Computed values

crystal & space group & case & method & calculated band gap [eV] & lab value \\
\hline
monoclinic Al3GaN4 & Cm & Cm order with 42% unlike pairs & r²SCAN+D3(BJ) & 4.18 & Al0.75Ga0.25N (alloy, wurtzite, P63mc): band gap 5.25 eV (film, 300 K, deep-UV photoluminescence) \\
In2GaAlS6 & P-6m2 & - & HSE06@PBE & 1.02 & - \\
InGaAl2Se6 & R3 & +2.4% biaxial strain in the (0001) plane, other dimensions held & GGA-PBE & 0.00 & - \\
Ag2LiCl2Br & P3m1 & -1.5% biaxial strain in the (0001) plane & GGA-PBEsol & 1.58 & - \\
tetragonal SrIBr (strontium bromoiodide) & P4/nmm & at 1.5 GPa & GW (G0W0 from PBE) & 4.87 & SrIBr (Pnma) at ambient pressure: optical gap 5.7 eV (78 K) \\
trigonal Mo3Se3Te5W & P3m1 & - & HSE06@PBE & 1.00 & - \\
orthorhombic C2PbSi & Pmm2 & at 2 GPa & rev-vdW-DF2 & 0.00 & - \\
rhombohedral Al2SSe & R3m & - & PBE0@PBE & 2.66 & - \\
SSbScSeTe & - & two-dimensional (2D) nanosheet, +2% biaxial strain in its plane & GLLB-SC & 2.33 & - \\
monoclinic CuInLa4O8 & C2/m & - & r²SCANh & 1.23 & - \\
RuPtNi6Si8 & Pm & - & LDA & 0.00 & - \\
monoclinic Hf2O8TiV & P2 & -2.4% uniaxial strain along [010] & GGA-PBEsol & 0.00 & - \\
hexagonal lanthanum oxysulphide & - & +0.75% biaxial strain in the (0001) plane & RPBE & 3.16 & - \\
hexagonal GaInO6Y2 & P-6m2 & on the lattice of Bi2InGaO6 & LDA & 1.54 & - \\
orthorhombic AsPRu & Pmn21 & -0.75% uniaxial strain along [001] & GW (G0W0 from PBE) & 0.85 & unstrained AsPRu (phase not stated): optical gap 0.8 eV (298 K, approximate, sintered powder, diffuse reflectance) \\
HfO2 & P42/nmc & - & HSEsol & 6.21 & HfO2 (amorphous): band gap 5.7 eV (electron energy loss spectroscopy) \\
HfSnO4 & P-3m1 & +2% biaxial strain in the (0001) plane & GW (G0W0 from PBE) & 3.26 & - \\
cubic Si7Sn & P-43m & +1.5% uniaxial strain along [110], other dimensions held & HSE06@PBE & 0.69 & - \\
monoclinic F8HfSn & P2 & - & HSE & 6.24 & - \\
rhombohedral Mg3O5Zn2 & R-3m & -1.5% uniaxial strain along [0001] & GGA-PBEsol & 2.92 & - \\
1T-hafnium(IV) selenide & P-3m1 & - & HSE06@PBE & 1.03 & band gap 1.1 eV \\
trigonal Nb2ReS8W & P3m1 & - & rSCAN & 0.00 & - \\
HfTaVTe6 & P3m1 & - & optB88-vdW & 0.00 & - \\
natrite (soda ash) & - & +2% biaxial strain in the (010) plane, other dimensions held & HSE06@PBE & 5.83 & - \\
SnTe (tin monotelluride) & - & two-dimensional (2D) nanosheet & GGA-PBE & 0.75 & - \\
8H-carborundum & - & +1.5% biaxial strain in the (10-10) plane & HSE06@PBE & 2.50 & unstrained SiC (8H, P63mc): band gap 2.86 eV (indirect, exciton gap) \\
hexagonal C2SiTi & P63mc & -3% uniaxial strain along [0001] & GW (G0W0 from PBE) & 1.73 & - \\
rhombohedral AlBiO6ScY & R3 & - & GGA-PBE & 2.65 & - \\
rhombohedral AsBrZn2 & R3m & +2.25% shear strain between [0001] and [1-100] & HSE & 0.29 & - \\
Rb4CuBiBr3 & P-6m2 & - & GGA-PBEsol & 0.00 & - \\
GeTiO4 & Cmmm & on the lattice of GeSiO4 & LDA (VWN) & 1.36 & - \\
AgClO4Pb4 & - & two-dimensional (2D) nanosheet, -0.5% biaxial strain in its plane & GGA-PBE & 2.86 & - \\